DFT results

trigonal InAl2As3(11-20) surface [No. 156], 6.2 Å thick by HSE06@PBE -> calculated minimum direct energy gap 1.158 eV
monoclinic Cd2P3I(001) surface [No. 15], 11.1 Å thick by SCAN (remark: doubtful: the gap is so narrow that the bands may be crossed or inverted) -> calculated minimum direct energy gap 0.203 eV; vs lab value: bulk Cd2P3I (Cc): band gap 1.83 eV
monoclinic KSbO2(001) surface [No. 15], 9.2 Å thick by HSE06 -> calculated minimum direct energy gap 3.026 eV
A-type Y2O3 [P-3m1], (0001) surface, 11.8 Å film by PBEsol -> calculated minimum direct energy gap 4.273 eV; vs lab value: bulk Y2O3 (Ia-3): band gap 5.6 eV (approximate)
trigonal HfSSe [No. 156] by PBE -> calculated minimum direct energy gap 1.660 eV
A-type Sc2O3(10-11) surface, 10.3 Å thick by HSE06 -> calculated minimum direct energy gap 1.506 eV; vs lab value: bulk Sc2O3 (bixbyite, Ia-3): band gap 6.3 eV
monoclinic SrSO3 [No. 11] by r2SCAN -> calculated minimum direct energy gap 4.941 eV
monoclinic GeSi2N4(010) surface [No. 11], 4.5 Å thick by HSE06@PBE -> calculated minimum direct energy gap 1.885 eV